Calculated properties

With HISS, we obtain for MgSn5 (P-62m) a density of states within about 0.2 eV of the Fermi level of 0.486 states/eV per atom.
Calculations on A15 IrV₃ (Pm3̄n, #223) (under +0.75% shear between [001] and [110]) with HSE06 yield a computed band gap of 0.00 eV. In experiments on unstrained IrV3 (A15, Pm-3n), the band gap is 0 eV (a metal, no gap).
With revPBE0, we obtain for barium trisulfide (BaS₃) (P4̄2₁m, #113) (biaxially strained by +1.5% in the (001) plane, cell otherwise fixed) a computed band gap of 3.25 eV. In experiments on BaS3 (P-421m), the band gap is 2.51 eV (nanostructure, diffuse reflectance).
Calculations on CsRbSe (cesium rubidium selenide) (P4/nmm, #129) with PET-OMAD-S (machine-learned potential) (remark: without LO-TO splitting) yield a top optical phonon of 115 cm-1.
With r2SCAN, we obtain for ordered GaP₀.₇₅As₀.₂₅ (P3m1, #156) (-0.5% isotropic strain within the (112̄0) plane) an energy relative to the unstrained cell of 0.614 meV/atom and a mean in-plane stress, positive in tension of -0.950 GPa.
Calculations on Cu₄ZnGe₂ (copper zinc germanide) (P4/mmm, #123) with PBEsol yield a bulk modulus of 117 GPa.
With HSE06, we obtain for SnHf₂S₃Se₃ (R3, #146) a mean electron mass of 0.53 m_e.
With PBEsol+DMFT, we obtain for Sc₃TiAu₄ intermetallic (P4/mmm, #123) a largest lasting moment of a d shell in the paramagnet of 0.817 μB, a largest instantaneous moment of a d shell of 1.830 μB and a mass enhancement of the quasiparticles of 1.367.
Calculations on NiAu intermetallic (P4/nmm, #129) (under an applied pressure of 4 GPa) with r2SCAN+rVV10 yield a volume of 13.6 Å³/atom.
Calculations on RhCuAl₆ intermetallic (Cmmm, #65) with r2SCAN yield a phonon-limited resistivity at 300 K of 9.4 μΩ cm.
With PBEsol, we obtain for Al₂AgNaS₂Te₂ (C2, #5) a static permittivity of 9.6.
With r2SCAN, we obtain for ordered Ga₀.₆Al₀.₄Bi (I4̄m2, #119) an energy of formation of -0.01 eV/atom.
With WC, we obtain for ordered Au₄Sn₀.₅Si₀.₅ (P4̄2m, #111) an energy of formation of 0.11 eV/atom.
With PBEsol, we obtain for BaCd₂O₃ (barium cadmium oxide) (P3̄m1, #164) an energy of formation of -1.50 eV/atom.
With PBEsol on HSE06 bands+SOC, we obtain for ordered In₀.₂₅Ga₀.₇₅N (Amm2, #38) (+1% isotropic strain within the (001) plane) an electron mobility at 300 K (mean over directions) of 2411 cm²/(V s), an electron mobility at 300 K (in the strained plane, on average) of 2414 cm²/(V s), an electron mobility at 300 K (normal to the strained plane) of 2406 cm²/(V s), a hole mobility at 300 K (mean over directions) of 100.2 cm²/(V s), a hole mobility at 300 K (in the strained plane, on average) of 115.3 cm²/(V s) and a hole mobility at 300 K (normal to the strained plane) of 70.01 cm²/(V s).
With SG4, we obtain for ScB₄N₅ (I4̄m2, #119) a density of states within about 0.2 eV of the Fermi level of 0.218 states/eV per atom.